Compound, Symmetry, Functional, Remark, Volume [Å³/atom], observed
orthorhombic CsGdHgSe3, Cmcm, r2SCAN meta-GGA, -, 32.4, "volume = 31.44 Å³/atom (153 K, diffraction)"
skutterudite cobalt triphosphide, -, rVV10, -, 14.9, volume = 14.33 Å³/atom (diffraction)
chalcopyrite copper indium ditelluride, -, r2SCAN meta-GGA, -, 30.4, volume = 29.33 Å³/atom (diffraction)
cubic GdPd3, Pm-3m, r2SCANh, -, 17.4, volume = 16.98 Å³/atom (diffraction)
hexagonal Lu5Ge3, P63/mcm, LAK, -, 23.4, -
tetragonal Sr2CuO2Cl2 (SCOC), I4/mmm, HSE06 hybrid DFT, -, 17.9, volume = 17.63 Å³/atom (diffraction)
RbAuI3, C2/m, PBE0, -, 44.8, "volume = 40.85 Å³/atom (295 K, diffraction)"
trigonal CsTa3O6(SeO3)2, P-3m1, DFT (PBEsol), -, 15.8, "volume = 15.47 Å³/atom (293 K, diffraction)"
ZnCr2O4, Fd-3m, vdW-DF2, -, 11.1, "volume = 10.32 Å³/atom (298 K, diffraction)"
tetragonal KAg2SbS4, I-42m, RPBE, -, 28.4, volume = 25.01 Å³/atom (diffraction)
green phase BaSm2CuO5, -, BLYP, -, 15.5, volume = 14.42 Å³/atom (diffraction)
CsCl-type LaMg, -, r2SCAN meta-GGA, -, 31.6, volume = 31.05 Å³/atom (diffraction)
AlB2-type holmium diboride, -, B3LYP, -, 12.1, volume = 11.85 Å³/atom (diffraction)
trirutile cobalt(II) antimonate, -, revPBE, -, 12.0, volume = 11.14 Å³/atom (diffraction)
Si (elemental silicon), -, r2SCAN+D3, -, 19.9, "volume = 20.02 Å³/atom (298 K, diffraction)"
monoclinic KCu4AsS4, P21, B3LYP, it relaxed far from the starting structure, 22.3, "volume = 19.65 Å³/atom (293 K, diffraction)"
tetragonal Cs5P5Se12, P-4, BLYP, -, 40.9, "volume = 33.46 Å³/atom (292 K, diffraction)"
delta′-LiAl3, Pm-3m, vdW-DF3-opt2, -, 16.2, -
hexagonal Mo5Ge3, P63/mcm, "PET-OMATPES (a learned potential that was trained on r2SCAN), at its own relaxed structure and not DFT's", -, 15.2, -
B20 PtAl, P213, vdW-DF3-opt2, -, 14.6, -
hexagonal Sc5Ga3, P63/mcm, rev-vdW-DF2, -, 20.7, -
Na3AlF6, P21/c, r2SCAN meta-GGA, -, 11.6, "volume = 11.79 Å³/atom (295 K, diffraction)"
alpha-BaZn2As2, Pnma, B3LYP, -, 24.7, volume = 23.19 Å³/atom (diffraction)
cubic thorium oxide, -, rev-vdW-DF2, -, 14.6, volume = 14.57 Å³/atom (diffraction)
L21 Ru2MnGe, -, "MACE-MPA-0 (a learned potential that was trained on PBE), at its own relaxed structure and not DFT's", -, 13.7, -
chalcopyrite magnesium silicon diphosphide, -, rev-vdW-DF2, -, 21.0, volume = 20.65 Å³/atom (diffraction)
body-centered cubic elemental rubidium, -, HSE06+D3, -, 85.0, "volume = 88.37 Å³/atom (77 K, diffraction)"
VCo3, P63/mmc, rVV10, -, 11.0, VCo3 (P6/mmm): volume = 11.21 Å³/atom (diffraction)
tetragonal cerium dicarbide, I4/mmm, HSE06+D3, -, 15.6, volume = 16.21 Å³/atom (diffraction)
rhombohedral bismuth(III) iodide, -, SCAN, -, 45.3, volume = 42.23 Å³/atom (diffraction)
CaMg2, P63/mmc, BEEF-vdW, -, 28.6, "volume = 28.74 Å³/atom (293 K, diffraction)"
orthorhombic FeSi2 (iron disilicide), Cmce, revPBE, -, 12.7, volume = 12.54 Å³/atom (diffraction)